1. chalcopyrite CuGaSe₂, -1.5% biaxial strain parallel to (001): DFT (PBE) atomic volume 22.3 Å3/atom [expt.: unstrained CuGaSe2 (I-42d): volume 21.76 Å³/atom (293 K, diffraction)]
2. LaSi₂TaO₈ (No. 119): revTPSS (remark: doubtful: it includes the strain energy of another functional's geometry) formation energy from the elements -2.85 eV per atom
3. tantalum niobium carbide (Ta₂NbC₃) (No. 71), +5.4% shear, axes [100] and [010]: r2SCAN meta-GGA calculated band-gap energy 0.00 eV
4. ordered ReS₁.₅Se₀.₅, nanosheet: DFT (PBE) electronic density of states near the Fermi level (within about 0.2 eV) 0.253 states/eV per atom